{"formula": "rutile SnO2", "sg": "P42/mnm", "case": "started as rutile", "xc": "rigid-ion Morse (force field)", "volume [Å³/atom]": 12.0, "expt.": "volume = 11.97 Å³/atom (diffraction)"}
{"formula": "SiGe5", "sg": "No. 119", "xc": "PBEsol", "volume [Å³/atom]": 22.4}